HoPd2Ge2 (I4/mmm): theory against experiment

Volume
- calculated, PBE: 18.46 Å³/atom
- calculated, r2SCAN: 17.99 Å³/atom
- lab: 17.78 Å³/atom (diffraction)